Within MACE-MPA-0 (machine-learned potential), FeNi2O4 (iron nickel oxide) (space group Fd-3m) is found to have a V/N of 10.5 Å^3/atom.

HfTiC (hafnium titanium carbide) (space group R3m) was studied in MACE-MPA-0 (machine-learned potential), where its V/N equals 14.7 Å^3/atom.

Within MACE-MPA-0 (machine-learned potential), SrCaFeTaO6 (space group F-43m) is found to have a V/N of 12.8 Å^3/atom.

ordered Hf0.5Zr0.5O2 (space group P-4m2) (ε_biax = +0.5% in the (001) plane) was studied in PBEsol, where its V/N equals 11.0 Å^3/atom.

Within SevenNet-0 (machine-learned potential), MgAg2SiS4 (space group I-4) is found to have a V/N of 22.3 Å^3/atom.

PbS4SiZn (space group R3m) (ε_biax = -1.5% in the (0001) plane) was studied in PBE+D3(BJ), where its V/N equals 21.7 Å^3/atom.

Within SevenNet-0 (machine-learned potential), Mn2Co3Pt intermetallic (space group Cmmm) is found to have a V/N of 12.1 Å^3/atom.

Within CHGNet 0.3.0 (machine-learned potential), CdS (cadmium sulfide) (space group P63mc) is found to have a V/N of 26.2 Å^3/atom. In the lab, CdS (F-43m) shows a volume of 24.81 Å³/atom (diffraction).

Within r²SCAN, Ta3Ni8Al intermetallic (space group R3m) is found to have a V/N of 12.4 Å^3/atom.

Within PBEsol, 3R-CaGe2 is found to have a V/N of 23.4 Å^3/atom.

LaFe4P12 (lanthanum iron phosphide) (space group Im-3) (ε_biax = -0.5% in the (001) plane) was studied in MACE-MPA-0 (machine-learned potential), where its V/N equals 14.0 Å^3/atom. In the lab, unstrained LaFe4P12 (Im-3) shows a volume of 14.13 Å³/atom (diffraction).

Within PBE, Er3Mn6Ge2 (space group Im-3m) is found to have a V/N of 16.8 Å^3/atom.

CoGeNi3Si3 (space group Pm) (pressure: 1.5 GPa) was studied in GFN1-xTB (tight binding) (remark: doubtful: it relaxed to a cell whose proportions differ from the given one's by over 8%), where its V/N equals 13.1 Å^3/atom.

ordered Sn0.75Ge0.75Si1.5N4 (space group P1) was studied in PBEsol, where its V/N equals 12.4 Å^3/atom.

MnFePt6 intermetallic (space group P4/mmm) was studied in MACE-MPA-0 (machine-learned potential), where its V/N equals 15.1 Å^3/atom.

Within r²SCAN, ordered ZnGe0.25Si0.75N2 (space group P-4) is found to have a V/N of 10.5 Å^3/atom.